Within GGA-PBE, Sr2ZrTiO6 [P4/mbm] is found to have a volume of 13.3 Å³/atom.
CrTiWN3 [P-3m1] was studied in GGA-PBEsol, where its volume equals 9.3 Å³/atom.
Within GGA-PBE, YScO3 [I4/mcm, tetragonal] is found to have a volume of 12.6 Å³/atom.
Cu3Se2 [Cmm2, orthorhombic] (-2.4% biaxial strain in the (001) plane) was studied in GGA-PBE (remark: doubtful: it relaxed to a cell whose proportions differ from the given one's by over 8%), where its volume equals 17.6 Å³/atom. Experiment gives unstrained Cu3Se2 (P-421m) a volume of 17.54 Å³/atom (diffraction).